We ran r2SCANh, of the electrons alone, at long wavelengths on Ga2Al4O9 (P-3c1) and found that its birefringence is 0.015 and its n is 1.805. When YAM (YAM) is calculated with r2SCAN0, of the electrons alone, at long wavelengths, the birefringence is 0.027 and the n is 1.779. In the lab, Y4Al2O9 (phase not stated) shows a refractive index of 1.76 (sputtered film, visible range). We ran r2SCANh, of the electrons alone, at long wavelengths on Sc3GaO6 (R-3) and found that its birefringence is 0.016 and its n is 1.993. We ran r2SCAN, of the electrons alone, at long wavelengths on alpha-sodium monouranate and found that its birefringence is 0.471 and its n is 1.892. When MgZn3O4 (Cm) is calculated with B3LYP, of the electrons alone, at long wavelengths, the birefringence is 0.015 and the n is 1.867. We ran r2SCANh, of the electrons alone, at long wavelengths on RaMo3O10 (P21/c) and found that its birefringence is 0.231 and its n is 2.018. When K2NiF4-type calcium orthogermanate is calculated with r2SCAN0, of the electrons alone, at long wavelengths, the birefringence is 0.014 and the n is 1.829. We ran HSE06, on the structure from r2SCAN+U, of the electrons alone, at long wavelengths on Na5Fe3Sb2O10 (P1) and found that its birefringence is 0.134 and its n is 1.917. We ran r2SCANh, of the electrons alone, at long wavelengths on orthorhombic lanthanum rhodate and found that its birefringence is 0.043 and its n is 2.688. When SrIn2P2 (P63/mmc) is calculated with HSE06, of the electrons alone, at long wavelengths, the birefringence is 0.103 and the n is 3.105. We ran r2SCAN, of the electrons alone, at long wavelengths on BiMg2O2(PO4) (Cmcm) and found that its birefringence is 0.135 and its n is 1.818. When ordered In0.5Ga0.5N (I-42d) is calculated with r2SCANh, of the electrons alone, at long wavelengths, the birefringence is 0.016 and the n is 2.508. We ran r2SCANh, of the electrons alone, at long wavelengths on Sr2B2O5 (P21/c) and found that its birefringence is 0.086 and its n is 1.632. When Ba3In2O6 (I4/mmm) is calculated with r2SCAN, of the electrons alone, at long wavelengths, the birefringence is 0.065 and the n is 2.059. We ran PBE0, of the electrons alone, at long wavelengths on ordered Ba0.5Sr0.5Hf0.5Zr0.5O3 (F-43m) and found that its birefringence is 0.000 and its n is 2.009. When Sr3Ge2As4 (P21/c) is calculated with r2SCAN, of the electrons alone, at long wavelengths, the birefringence is 0.270 and the n is 3.120. We ran HSE06, on the structure from r2SCAN+U+rVV10, of the electrons alone, at long wavelengths on rhombohedral bismuth ferrite (R3c) and found that its birefringence is 0.127 and its n is 2.536. When it is measured, the size of the birefringence is 0.34 (at 550 nm, optically negative, 297 K, retardation measured on an oblique cut). When BiFeO3 (R3c) is measured, the refractive index is 2.6 (film, at 635 nm, transmission). We ran r2SCANh, of the electrons alone, at long wavelengths on Cs2Mg3Te4 (Ibam) and found that its birefringence is 0.068 and its n is 2.072. We ran r2SCAN, of the electrons alone, at long wavelengths on t-hafnium oxide and found that its birefringence is 0.109 and its n is 2.175. Experimentally, HfO2 (phase not stated) has a refractive index of 1.95 (infrared). We ran r2SCANh, of the electrons alone, at long wavelengths on ZnAlAsS (R3m) and found that its birefringence is 0.015 and its n is 2.545. We ran r2SCAN, of the electrons alone, at long wavelengths on KCuO (I4/mmm) and found that its birefringence is 0.209 and its n is 1.919. We ran r2SCANh, of the electrons alone, at long wavelengths on Zn3BeS4 (I-42m) and found that its birefringence is 0.005 and its n is 2.264. When Bi2MoO6 (Aea2) is calculated with HSE06, of the electrons alone, at long wavelengths, the birefringence is 0.096 and the n is 2.281. When Pb2Ti3O8 (Cm) is calculated with r2SCAN, of the electrons alone, at long wavelengths, the birefringence is 0.099 and the n is 2.522.